Computed values

Q: What does DFT (PBEsol) give for the Sc-Mn-Ir-Sn compound Sc2MnIr2Sn (P-3m1, no. 164)?
A: The total magnetic moment per atom is 0.6 Bohr magnetons per atom.

Q: What does DFT (PBEsol) give for the Hf-Ti-Mo-Co compound HfTiMoCo (P4mm, no. 99)?
A: The total magnetic moment per atom is 0.0 Bohr magnetons per atom.

Q: What does LDA (VWN) give for the Ti-Mn-Fe compound Ti3Mn2Fe (P4/mmm, no. 123)?
A: The total magnetic moment per atom is 0.0 Bohr magnetons per atom.

Task: estimate the DFT (PBEsol) result for As2CuO4 (P4/ncc, no. 130) (remark: not the ground state).
Answer: total magnetic moment per atom 0.1 Bohr magnetons per atom
Measurements on As2CuO4 (tetragonal trippkeite (schafarzikite type), P42/mbc) find a saturation moment per atom of 0.15 μB (1.85 K, SQUID magnetization).

Q: What does rSCAN give for the calcium iridium oxide CaIr2O6 (P-31m, no. 162) (using the BaIr2O6 cell parameters)?
A: The total magnetic moment per atom is 0.4 Bohr magnetons per atom.

Task: estimate the HSE06 hybrid DFT result for the vanadium iron fluoride VFeF6 (R-3, no. 148) ((0001) biaxial strain, ε = -2%).
Answer: total magnetic moment per atom 0.4 Bohr magnetons per atom

Task: estimate the AM05 result for the Mg-Mn-Pt compound MgMnPt2 (Pmmm, no. 47) (+2.25% [110] uniaxial strain).
Answer: total magnetic moment per atom 0.0 Bohr magnetons per atom

Q: What does HSEsol give for the hafnium vanadium iodide HfVI6 (C2/m, no. 12)?
A: The total magnetic moment per atom is 0.0 Bohr magnetons per atom.

Task: estimate the r2SCAN+SOC result for the Co-Ni-Al compound Co2NiAl (P4/mmm, no. 123) (at 12 GPa).
Answer: total magnetic moment per atom 0.8 Bohr magnetons per atom

Q: What does HSE12s give for the Y-V-Au compound Y2VAu3 (R-3m, no. 166)?
A: The total magnetic moment per atom is 0.8 Bohr magnetons per atom.

Task: estimate the TPSS result for CaMn2P2 (P-3m1).
Answer: total magnetic moment per atom 0.8 Bohr magnetons per atom

Task: estimate the DFT (PBEsol) result for Ta2CrCo (I4/mmm).
Answer: total magnetic moment per atom 0.3 Bohr magnetons per atom